Simulation summary

formula  symmetry  case  expt.  theory  remark  result
(301) monoclinic FeSbO$_{2}$F$_{2}$ surface  C2/c  FeSbO$_{2}$F$_{2}$-terminated, with FeSbO$_{2}$F$_{2}$ beneath, from the bulk band edges  -  hybrid DFT (HSE06)  -  electron affinity χ 5.19 eV
2H-tungsten(IV) selenide  P6$_{3}$/mmc  $\mathrm{Cl_{Se}}$-$\mathrm{Ta_{W}}$  -  hybrid DFT (HSE06)  -  association energy (p-type limit, E$_{F}$ = E$_{v}$, isolated defects minus complex) 0.70 eV; association energy (E$_{F}$ = E$_{v}$ + E$_{g}$/2, isolated defects minus complex) 0.70 eV; association energy (n-type limit, E$_{F}$ = E$_{c}$, isolated defects minus complex) 0.50 eV; association energy (neutral defects, isolated defects minus complex) 1.95 eV
cubic Zn$_{4}$P$_{6}$N$_{12}$S  I$\bar{4}$3m  $\mathrm{Al_{Zn}}$  -  r²SCAN with HSE06 band edges  -  spectral width of the emission at T = 300 K (h⁺ capture, initial q = 0) 0.71 eV
Si2N2O  Cmc21  Pd migration by the interstitial mechanism, orthorhombic, charge 0  -  hybrid DFT (HSE06)  -  energy barrier for migration along [0 0 1] 0.43 eV
(110) vacancy-ordered double perovskite dicesium tin hexaiodide surface  -  terminated by a half-occupied layer of I, with Cs$_{2}$SnI$_{2}$ beneath, from the bulk band edges  Cs2SnI6 (Fm-3m): ionisation energy = 5.94 eV (powder, 300 K, UPS)  hybrid DFT (HSE06)  -  valence band maximum below the vacuum level 6.57 eV
rhombohedral LaOF  R-3m  interstitial La, in the growth that favours it most  -  r²SCAN with HSE06 band edges  further charges may be stable  E$_{form}$ (E$_{F}$ at midgap) 0.67 eV
(100) tetragonal Sn$_{2}$Mg$_{2}$Ba surface  P4/nmm  Sn2Mg2Ba-terminated, with Sn2Mg2Ba beneath  -  DFT (r2SCAN)  -  work function 3.46 eV
MgCdTe2  P-4m2  Mg vacancy  -  r²SCAN+rVV10 with HSE06 band edges  further charges may be stable  trap level E$_{t}$ − E$_{v}$ (−/2−) 1.17 eV; trap depth E$_{c}$ − E$_{t}$ (−/2−) 1.20 eV
PbTe$_{1-x}$S$_{x}$ (x = 0.743)  Fm$\bar{3}$m  randomly substituted solid solution  -  r²SCAN+rVV10  -  formation energy from the elements -0.59 eV atom⁻¹
hexagonal lanthanum sesquioxide  -  $\mathrm{Ge_{La}}$-$\mathrm{Y_{La}}$  -  DFT (r2SCAN)  Ge_La–Y_La(-1) has rearranged away from the named sites; the host may rearrange around Ge_La–Y_La(-1)  metastable trap level E$_{t}$ − E$_{v}$ (0/−) 2.10 eV; metastable trap level E$_{t}$ − E$_{v}$ (−/2−) 4.10 eV
Ra2B5O9I  Pnn2  B vacancy, site 4c at 0.26 0.99 0.13  -  r²SCAN with HSE06 band edges  further charges may be stable  number of unpaired electrons in the +2 charge state 1; number of unpaired electrons in the +1 charge state 0.00; number of unpaired electrons in the 0 charge state 1; number of unpaired electrons in the -1 charge state 0.00; number of unpaired electrons in the -3 charge state 0.00
(001) orthorhombic NiNbB surface  Cmcm  NiNbB-terminated, with NiNbB beneath  -  DFT (r2SCAN)  -  shift of the outer Nb atoms toward the vacuum, relative to the slab midplane -0.04 angstrom; shift of the outer Ni atoms toward the vacuum, relative to the slab midplane -0.16 angstrom; shift of the outer B atoms toward the vacuum, relative to the slab midplane -0.05 angstrom
monoclinic RbZn$_{4}$B$_{3}$O$_{9}$  P2/c  $\mathrm{N_{O}}$, Wyckoff position 4g (0.27, 0.3, 0.04)  -  r²SCAN with HSE06 band edges  -  trap level E$_{t}$ − E$_{v}$ (+/0) 0.78 eV; trap depth E$_{c}$ − E$_{t}$ (+/0) 3.98 eV; trap level E$_{t}$ − E$_{v}$ (0/−) 2.26 eV; trap depth E$_{c}$ − E$_{t}$ (0/−) 2.51 eV
(101) orthorhombic TiO(SO$_{4}$)·H$_{2}$O surface  P2$_{1}$2$_{1}$2$_{1}$  terminated by a half-occupied layer of O, with 2 O and O beneath  -  DFT (r2SCAN)  -  offset of occupied surface levels above the VB edge 0.34 eV; isotropic surface stress f (tensile positive) 0.2 N/m
monoclinic hafnium(IV) oxide  P2$_{1}$/c  $\mathrm{Sn_{Hf}}$-$\mathrm{O_{i}}$  -  PBE0  -  trap level E$_{t}$ − E$_{v}$ (2+/+) 1.31 eV; trap level E$_{t}$ − E$_{v}$ (+/0) 1.40 eV; trap level E$_{t}$ − E$_{v}$ (0/2−) 2.82 eV
ZnGa4As4S  R3m  Li on Zn's site, in the growth that favours it most  -  r²SCAN with HSE06 band edges  -  charge-state 0 formation energy (E$_{F}$ at the VB maximum) 0.44 eV; charge-state -1 formation energy (E$_{F}$ at the VB maximum) 0.48 eV